Calculated properties

[r2SCAN] IrMgO4 in Pnc2, orthorhombic: volume = 10.7 Å³/atom
[r2SCAN] potassium barium phosphate (KBaPO4) in Pnma, orthorhombic: volume = 15.6 Å³/atom; vs observed: volume 15.55 Å³/atom (diffraction)
[r2SCAN] H8KN4Y in C2/c, monoclinic: volume = 10.9 Å³/atom
[r2SCAN+rVV10] Br4NbOTl in C2, monoclinic: volume = 27.0 Å³/atom
[r2SCAN] As2NiZr2 in P63/mmc, hexagonal: volume = 17.5 Å³/atom
[r2SCAN] C4NbTi3 in Cmmm, orthorhombic: volume = 10.4 Å³/atom
[r2SCAN+U] A-site-ordered perovskite Cr4LaMn3O12: volume = 10.2 Å³/atom
[r2SCAN+rVV10] Rb6Au2I3Br in C2/m: volume = 44.4 Å³/atom
[r2SCAN] Bi2O6Te in P21/c, monoclinic: volume = 16.2 Å³/atom
[r2SCAN] As4CaRh6 in P-6m2, hexagonal: volume = 15.5 Å³/atom; vs observed: volume 15.33 Å³/atom (diffraction)
[r2SCAN] BaTiN2 in P4/nmm: volume = 16.0 Å³/atom
[r2SCAN] In5RbS8 in C2/m, monoclinic: volume = 24.1 Å³/atom
[r2SCAN] MgO6PdTe in P-31c, trigonal: volume = 11.2 Å³/atom
[r2SCAN+rVV10] MoS6W2 in P-6m2, hexagonal: volume = 18.7 Å³/atom
[r2SCAN] europium fluorochloride (EuClF) in P4/nmm, tetragonal: volume = 19.4 Å³/atom
[r2SCAN] B3BaLiS6 in Cc, monoclinic: volume = 22.5 Å³/atom; vs observed: volume 22.00 Å³/atom (diffraction)
[r2SCAN+rVV10] lanthanum ditelluride (LaTe2) in Pma2, orthorhombic: volume = 32.0 Å³/atom; vs observed: LaTe2 (P4/nmm): volume 31.74 Å³/atom (diffraction)
[r2SCAN] O4PbZr in I41/a, tetragonal: volume = 12.2 Å³/atom
[r2SCAN] C2HfZr in R-3m, rhombohedral: volume = 12.8 Å³/atom
[r2SCAN] SrCa2Ti2O7 in I4/mmm: volume = 12.2 Å³/atom
[r2SCAN+rVV10] CsPt2Se3 in R-3m, rhombohedral: volume = 27.9 Å³/atom
[r2SCAN] K2Zn(H2P2O7)2·2H2O in P-1, triclinic: volume = 11.5 Å³/atom; vs observed: volume 11.48 Å³/atom (292 K, diffraction)
[r2SCAN] Mg3O6W in R-3, rhombohedral: volume = 10.9 Å³/atom
[r2SCAN] Ca3O9Si2Sn in P21/c, monoclinic: volume = 12.8 Å³/atom
[r2SCAN] Cs2Li2O4Ti in P-1, triclinic: volume = 17.1 Å³/atom
[r2SCAN] O9S2Sb2 in P41212, tetragonal: volume = 14.8 Å³/atom; vs observed: volume 14.23 Å³/atom (diffraction)
[r2SCAN+U] NaTiSi2O6 in P-1: volume = 11.0 Å³/atom; vs observed: volume 10.92 Å³/atom (180 K, diffraction)
[r2SCAN] anorthite (CaAl2Si2O8) in P-1: volume = 12.8 Å³/atom; vs observed: volume 12.87 Å³/atom (diffraction)
[r2SCAN+rVV10] CsLuS2 in R-3m, rhombohedral: volume = 27.3 Å³/atom
[r2SCAN] AlAs3Ca3 in Pnma, orthorhombic: volume = 24.6 Å³/atom
[r2SCAN] IrO5P in C2/c, monoclinic: volume = 12.0 Å³/atom
[r2SCAN+rVV10] In3AsS3 in Cm: volume = 27.3 Å³/atom